Crystal  Space group  Case  Method  Remark  Result  lab value
Nb3ZrCN3  Pm  ε_biax = +2.4% in the (001) plane  DFT-PBEsol  -  lattice constant a 5.384 Å; lattice constant b 3.103 Å; lattice constant c 5.388 Å; density 7.824 g/cm³; mean distance to the nearest neighbour 2.215 Å; shortest distance from Zr to its first shell of neighbours 2.267 Å  -
Li2AgH3  C2/m  -  DFT-PBE  -  hole mass (harmonic mean over directions) 0.146 m_e  -
fluorite-type CoSi2  Fm-3m  -  DFT-PBEsol  -  density of states within about 0.2 eV of the Fermi level 0.337 states/eV per atom; mean Fermi velocity 7.629 10⁵ m/s  -
Bi2TaSbO8  Cmmm  -  DFT-r2SCAN  -  energy relative to the Immm order 0.403 meV/atom  -
ordered Mg0.4Cd0.6S0.8Se0.2  Imm2  -  rev-vdW-DF2  doubtful: it includes the strain energy of another functional's geometry  energy of formation -0.94 eV/atom  -
InSn5  F222  -  DFT-PBE  -  longest distance from In to its first shell of neighbours 3.227 Å  -
HfTi2VO8  Cm  ε_biax = -3% in the (001) plane  DFT-PBE  -  lattice constant a 12.06 Å; lattice constant b 3.723 Å; lattice constant c 6.844 Å; density 5.099 g/cm³; mean distance to the nearest neighbour 1.859 Å; shortest distance from Hf to its first shell of neighbours 1.949 Å  -
β-Cu2P2O7  -  -  vdW-DF  -  net moment 0.00 μB/atom  -
AuGaNI  R3m  -  DFT-PBEsol  -  volume 20.6 Å³/atom  -
ordered Ge0.25Si0.75O2  P-4m2  -  DFT-PBEsol  -  volume 18.0 Å³/atom  -
Bi2Se  P-3m1  ε_biax = -1.2% in the (10-10) plane  SevenNet-l3i5 (machine-learned potential)  -  volume 32.0 Å³/atom  -
Cr3Si-type Nb3Al  -  -  PET-OMAD-S (machine-learned potential)  -  bulk modulus 139 GPa  bulk modulus 177 GPa (powder)
MnCl2  C2/m  ε_biax = +1.2% in the (001) plane  rev-vdW-DF2  -  largest spin moment on one atom 4.410 μB; energy relative to the unstrained cell 1.165 meV/atom; mean in-plane stress, positive in tension 0.869 GPa  -
FeCo2  C2/m  +1.5% uniaxial strain parallel to [001]  DFT-PBEsol  -  longest distance from Co to its first shell of neighbours 2.568 Å; mean transverse strain -0.470 %  -
FeMnCdPb  P4mm  at 6 GPa  DFT-PBEsol  -  lattice constant a 3.330 Å; lattice constant c 5.883 Å; density 10.96 g/cm³; mean distance to the nearest neighbour 2.758 Å; shortest distance from Pb to its first shell of neighbours 2.767 Å; longest distance from Pb to its first shell of neighbours 3.330 Å  -
TaNbCN  Pmm2  +3% uniaxial strain along [010]  DFT-PBE  -  density of states within about 0.2 eV of the Fermi level 0.567 states/eV per atom; mean Fermi velocity 3.496 10⁵ m/s; energy relative to the unstrained cell 13.61 meV/atom; uniaxial stress, positive in tension 12.60 GPa  -
MnFeNi6  P4/mmm  -  DFT-PBE  -  lattice constant a 5.028 Å; lattice constant c 3.561 Å; density 8.540 g/cm³; mean distance to the nearest neighbour 2.499 Å; shortest distance from Fe to its first shell of neighbours 2.503 Å; longest distance from Fe to its first shell of neighbours 2.514 Å  -
As2Se3  -  isolated sheet, uniaxially strained by -2.4% along a shortest lattice vector  DFT (LDA)  -  energy relative to the unstrained cell 4.569 meV/atom; uniaxial stress, positive in tension -1.700 N/m  -
FeCo2Ni4Au  Pmm2  -  MACE-MPA-0 (machine-learned potential)  -  shear modulus (Hill average) 85.74 GPa; Young's modulus (Hill average) 223.2 GPa; Poisson's ratio (Hill average) 0.302; longitudinal speed of sound in a polycrystal 5.376 km/s; transverse speed of sound in a polycrystal 2.865 km/s; elastic Debye temperature 415.9 K  -
Cs4Au6S5  P31m  +0.5% uniaxial strain parallel to [0001]  DFT-PBEsol  -  energy relative to the unstrained cell 0.020 meV/atom; uniaxial stress, positive in tension 0.033 GPa  -
Mo4SSeTe6  P3m1  +0.75% uniaxial strain along [11-20]  rev-vdW-DF2  -  volume 23.8 Å³/atom  -
CoNiO2  P2/m  -  PET-OMat-S (machine-learned potential)  doubtful  volume 9.6 Å³/atom  -
Cs2GeF6  Fm-3m  -  PET-MAD-S 1.6 (machine-learned potential)  -  longitudinal speed of sound in a polycrystal 2.743 km/s; transverse speed of sound in a polycrystal 1.517 km/s; elastic Debye temperature 185.1 K  -
ordered Ge0.5Sn0.5S0.5Se0.5  R3m  ε_biax = -2% in the (0001) plane  DFT-PBEsol  -  computed band gap 0.00 eV  -